Experiment gives Sr2Si (Pnma) a formation enthalpy of -119.1 kJ/mol (powder, 298 K, Knudsen effusion mass spectrometry and weight loss).
Task: estimate the r²SCAN result for Sr2Si (strontium silicide) (No. 194).
Answer: formation energy -0.4 eV/atom

Q: What does r²SCAN give for V7Ru6B8 (vanadium ruthenium boride) (No. 175)?
A: The formation energy is -0.7 eV/atom.

Q: What does r²SCAN give for Mg2SiS4 (No. 121)?
A: The formation energy is -1.3 eV/atom.

Q: What does r2SCAN+rVV10 give for TaNb2WSe8 (tantalum niobium tungsten selenide) (No. 44)?
A: The formation energy is -0.9 eV/atom.

Q: What does r²SCAN give for CsH2AsO4 (Fdd2)?
A: The formation energy is -1.5 eV/atom.

Task: estimate the r²SCAN result for Ga3Ge (gallium germanide) (No. 123).
Answer: formation energy 0.3 eV/atom

Q: What does r²SCAN give for La4CuN (lanthanum copper nitride) (No. 59)?
A: The formation energy is -0.5 eV/atom.

Q: What does r²SCAN give for Ca2Cu2Sn intermetallic (No. 15)?
A: The formation energy is -0.4 eV/atom.